We ran ωB97X on GeO2 (germanium oxide) in Pna2_1, orthorhombic and found that its computed minimum direct energy gap is 10.80 eV. Experimentally, GeO2 (rutile, P42/mnm) has a band gap of 4.68 eV.

When LiCuHgSiS4 in I-4, tetragonal is calculated with HSE06, the computed minimum direct energy gap is 2.200 eV.

We ran LDA on BaTa2O6 (barium metatantalate) in P4/mmm, tetragonal and found that its computed minimum direct energy gap is 2.507 eV. When BaTa2O6 (tetragonal, P4/mbm) is measured, the band gap is 3.8 eV.

We ran r²SCAN on CaAg2S2 in I4/mmm and found that its computed minimum direct energy gap is 1.322 eV.

When K2AcLaS4 in P2/m is calculated with r2SCAN+D3(BJ), the computed minimum direct energy gap is 3.093 eV.

When ordered Zr0.5Ti0.5O2 in C2, monoclinic (+1.5% biaxial strain in the (001) plane) is calculated with HSE06, the computed minimum direct energy gap is 4.760 eV. As measured, unstrained Zr0.5Ti0.5O2 (alloy, Pbcn) has a band gap of 3.65 eV (diffuse reflectance at room temperature).

When ordered In0.2Ga0.6Al0.2N in R3m, rhombohedral is calculated with TASK, the computed minimum direct energy gap is 1.697 eV.

We ran HSE06 on Ag3As11 in Cm (-2% biaxial strain in the (001) plane) and found that its computed minimum direct energy gap is 1.058 eV and its E_strained − E_unstrained is 4.516 meV atom⁻¹.

We ran MGGAC on LiAgAl2Te4 in I-4, tetragonal and found that its computed minimum direct energy gap is 2.973 eV.

We ran AM05 on Mg2LaTaO6 in R-3, rhombohedral and found that its computed minimum direct energy gap is 4.373 eV.

When CdInGaSe2Te2 in C2, monoclinic (at 2 GPa) is calculated with LDA, the computed minimum direct energy gap is 0.880 eV.

We ran HSE06 on ZrS2 in R-3m and found that its computed minimum direct energy gap is 2.381 eV.

We ran HISS on ordered Mg0.25Cd0.25Zn0.5S in Cm, monoclinic and found that its computed minimum direct energy gap is 3.577 eV.

We ran HSE06 on TiSn3S6Se2 in R-3m and found that its computed minimum direct energy gap is 1.229 eV.

We ran HSE06 on LiSr2CuSb2 in P-6m2 (on the lattice of LiSr2CuAs2) and found that its computed minimum direct energy gap is 0.951 eV.

We ran HSE06 on Pb2CdSn2S5 in R-3m, rhombohedral and found that its computed minimum direct energy gap is 0.652 eV.

When ordered Cd0.4Hg0.2Zn0.4S in R3m, rhombohedral is calculated with PBEsol, the computed minimum direct energy gap is 0.638 eV.

We ran HSE06+D3(BJ) on TiNBr (titanium nitride bromide) in R-3m, rhombohedral (on the lattice of ZrNBr) and found that its computed minimum direct energy gap is 2.228 eV.

We ran BEEF-vdW on CsHS3 in P2_1, monoclinic and found that its computed minimum direct energy gap is 1.950 eV.

When RbIrSe2 in R3m, rhombohedral (on the lattice of KIrSe2) is calculated with revPBE0, the computed minimum direct energy gap is 2.872 eV.

We ran LDA on PbTiO3 (lead titanium oxide) in P2_1/m, monoclinic and found that its computed minimum direct energy gap is 2.959 eV.

When ordered GeS0.4Se0.4Te0.2 in R3m, rhombohedral is calculated with HSE06, the computed minimum direct energy gap is 0.877 eV and the directional harmonic mean hole mass ⟨1/m_h*⟩⁻¹ is 0.469 m_0.

We ran r2SCAN+D4 on RbAcSe2 in P6_3/mmc, hexagonal and found that its computed minimum direct energy gap is 3.087 eV.

When NbRuAs in F-43m, cubic is calculated with r²SCAN, the computed minimum direct energy gap is 1.919 eV.

When BaSrMgAs2 in Cmc2_1, orthorhombic (at 0.5 GPa) is calculated with HISS+SOC, the computed minimum direct energy gap is 1.917 eV.

We ran HSE06 on α-silver gallium oxide (+4.5% shear strain between [11-20] and [0001]) and found that its computed minimum direct energy gap is 3.443 eV, its E_strained − E_unstrained is 1.112 meV atom⁻¹ and its shear stress τ is 0.663 GPa. In experiments on unstrained AgGaO2 (β, cristobalite structure, Pna21), the band gap is 2.18 eV.

We ran r2SCAN+rVV10+SOC on Rb2AgTlI4 in P2/m, monoclinic and found that its computed minimum direct energy gap is 3.013 eV.

We ran PBEsol on ordered Ga0.4Al0.6P0.8As0.2 in Imm2, orthorhombic (+2.4% biaxial strain in the (010) plane) and found that its computed minimum direct energy gap is 1.272 eV.

When Y3CuSnS7 in P6_3, hexagonal is calculated with HSE06, the computed minimum direct energy gap is 2.552 eV.

When ordered Sc0.5In0.25Al0.25N in P4mm, tetragonal (+0.75% biaxial strain in the (001) plane) is calculated with LDA, the computed minimum direct energy gap is 0.364 eV.

We ran WC on SrPbCdO2Cl2 in Cm, monoclinic and found that its computed minimum direct energy gap is 2.852 eV.

When Zr2GeTiO8 in I-4, tetragonal (on the lattice of Zr2GeSiO8) is calculated with r2SCAN+rVV10, the computed minimum direct energy gap is 4.095 eV.